First-principles data

As measured, unstrained BiSCl (Pnma) has a volume of 25.79 Å³/atom (diffraction). Calculations on demicheleite-(Cl) (BiSCl) in Pnma (uniaxial [010] strain of -1.5%) with CHGNet 0.3.0+D3(BJ) (machine-learned potential) (remark: doubtful: it relaxed to a cell whose proportions differ from the given one's by over 8%) yield a cell volume per atom of 23 Å³ per atom.

With SevenNet-0+D3(BJ) (machine-learned potential), we obtain for monoclinic TiHf2SiO8 in Pm a cell volume per atom of 11 Å³ per atom.

With LAK, we obtain for trigonal V4CN3 in P3m1 (uniaxial strain ∥ [11-20]: -2.25%, transverse dimensions constant) a density of states N(E) averaged over approximately EF ± 0.2 eV of 0.585 states/eV per atom.

Calculations on ScRh6C2S2 in Pm with PW91 yield a calculated band gap of 0.0 eV.